Simulation summary

Within r²SCAN+rVV10, TlBiMo2O6 (Pmm2) is found to have an enthalpy of formation of -1.67 eV atom⁻¹.
Within LDA, strontium lanthanum hafnium oxide (SrLa2HfO6) (P21/c, #14) (remark: doubtful) is found to have a conduction-band effective mass of 2.05 m_e.
Within WC, PbSiGeC (R3m, #160) (cell parameters taken from SnSiGeC) is found to have a total density of states (TDOS) at E_F of 0.040 states/eV per atom.
the Ti-Ta-Nb-Co compound TiTaNb2Co4 (Amm2, #38) (uniaxial strain ∥ [001]: +1.6%) was studied in PET-MAD-S 1.6 (machine-learned potential), where its volume equals 13.7 Å³/atom.
Within GGA-PBEsol, aluminium antimonide (cell parameters taken from GaSb) is found to have an arithmetic mean of the Voigt and Reuss shear moduli of 29.14 GPa, a VRH Young's modulus of 75.10 GPa, a c11 of 85.81 GPa, a c12 of 45.91 GPa and a c44 of 37.56 GPa. Measurements on unstrained AlSb (F-43m) find a shear modulus of 31.9 GPa, a Young's modulus of 83 GPa (polycrystal, 298 K), a C11 of 89.4 GPa (300 K), a C12 of 44.27 GPa (single crystal, 300 K) and a C44 of 41.6 GPa (300 K).
Within GGA-PBE, barium ruthenium tantalum oxide (Ba2RuTaO6) (Fm-3m, #225) is found to have a theoretical density of 7.955 g/cm³, a nearest-neighbor distance averaged over all atoms of 2.194 Å, an a-axis lattice constant of 8.168 Å and a mean Ru-site bond distance (CN = 6) of 2.071 Å.
ordered Ge0.25Si0.75O2 (P2/m, #10) was studied in r²SCAN, where its theoretical lowest direct bandgap equals 4.811 eV.
HgZn4S4Se (R3m) was studied in Stillinger-Weber (force field), where its K_0 equals 82 GPa.
Within LDA, lithium tantalum niobium oxide (Li2TaNbO6) (R-3, #148) is found to have a directional harmonic mean hole mass ⟨1/m_h*⟩⁻¹ of 1.711 m_e.
Within GFN1-xTB (tight binding), In6P5As (C222, #21) is found to have a volume of 26.8 Å³/atom.
Within GGA-PBE, ordered W0.5Mo0.5O3 (Cmm2, #35) (uniaxial strain ∥ [001]: +3%) is found to have a volume of 14.6 Å³/atom.
Within GGA-PBE, barium aluminum silicide (BaAl2Si2) (Pnma, #62) (-2.25% biaxial strain in (001), no Poisson relaxation) is found to have a nearest-neighbor distance averaged over all atoms of 2.651 Å, a smallest first-neighbour distance of silicon of 2.478 Å and a longest Si–X distance (X = first-shell neighbor) of 2.551 Å.
sodium wolframate (Fd-3m, #227) was studied in r²SCAN, where its theoretical lowest direct bandgap equals 5.743 eV.
Si11C (Cm, #8) (strained +3% in shear between [010] and [001]) was studied in GGA-PBEsol, where its density of states within about 0.4 eV of the Fermi energy equals 0.094 states/eV per atom, its E_strained − E_unstrained equals 2.986 meV per atom and its shearing stress equals 1.740 GPa.
GdPt2C (P6222) was studied in PBE+U, where its enthalpy of formation equals -0.47 eV atom⁻¹.
Within SevenNet-l3i5+D3(BJ) (machine-learned potential), lead zirconate titanate 50/50 (Pmm2, #25) is found to have a volume of 14.0 Å³/atom.
Within PET-OMat-S (machine-learned potential), Co6SnGeC2 (P4/mmm, #123) (remark: without LO-TO splitting) is found to have an ω_max(Γ) of 684 cm^-1.
strontium lead tin oxide (SrPbSn2O6) (I-42m, #121) (uniaxial strain ∥ [001]: +1%) was studied in RPBE, where its theoretical VBM–CBM gap equals 1.25 eV.
Ag5PS4I2 (Amm2, #38) (+1% (001) biaxial strain) was studied in GGA-PBE, where its theoretical VBM–CBM gap equals 0.96 eV.
SnSi7C8 (R3m) (+1% uniaxial strain along [11-20]) was studied in PBEsol+D3(BJ) (remark: doubtful: the gap is so narrow that the bands may be crossed or inverted), where its theoretical lowest direct bandgap equals 1.992 eV.
ZrSi (Fm-3m) (on the lattice of ZrAs) was studied in GGA-PBE, where its nearest-neighbor distance averaged over all atoms equals 2.732 Å and its mean Si-site bond distance (CN = 6) equals 2.732 Å.
Within rVV10, Sn3Si4C3Ge4 (R3m, #160) is found to have a density of states within about 0.4 eV of the Fermi energy of 0.284 states/eV per atom.
Within PBE+D3(BJ), indium gallium aluminum antimonide (InGaAlSb3) (Imm2, #44) (remark: doubtful: it includes the strain energy of another functional's geometry) is found to have an enthalpy of formation of -0.08 eV atom⁻¹.
Within GGA-PBE, ordered Cd0.5Hg0.5Se (P-4m2, #115) (-4.5% (001) biaxial strain) is found to have an ε_zz (z normal to the (001) plane) of 6.200 %.
A nanosheet of tungsten(IV) selenide (+4% in-plane biaxial strain) was studied in rSCAN, where its theoretical VBM–CBM gap equals 1.04 eV.
barium iron tantalate (Fm-3m, #225) was studied in GGA-PBEsol, where its theoretical density equals 7.587 g/cm³, its nearest-neighbor distance averaged over all atoms equals 2.177 Å, its a-axis lattice constant equals 8.102 Å and its mean Fe-site bond distance (CN = 6) equals 2.052 Å.
Within GGA-PBE, cadmium chromium telluride (CdCrTe2) (Cm, #8) (remark: not the ground state) is found to have an enthalpy of formation of -0.25 eV atom⁻¹.
InBNP (P-6m2) was studied in rVV10, where its conduction-band effective mass equals 0.27 m_e.
Within GGA-PBEsol, barium aluminum hafnium oxide (BaAl2HfO6) (P21/m, #11) is found to have an enthalpy of formation of -2.95 eV atom⁻¹.
PdNi3GeSi3 (Pm, #6) (-2.25% (100) biaxial strain) was studied in GGA-PBEsol, where its longest Ge–X distance (X = first-shell neighbor) equals 2.807 Å and its ε_zz (z normal to the (100) plane) equals 2.652 %.
B1 scandium monoarsenide (-2% (001) biaxial strain) was studied in LDA, where its density of states within about 0.2 eV of the Fermi energy equals 0.138 states/eV per atom, its E_strained − E_unstrained equals 13.41 meV per atom and its mean in-plane stress (negative in compression) equals -5.757 GPa.
Within PBE+U, the Rb-Eu-Zn compound Rb2EuZn7 (Cmcm, #63) is found to have a volume of 27.4 Å³/atom.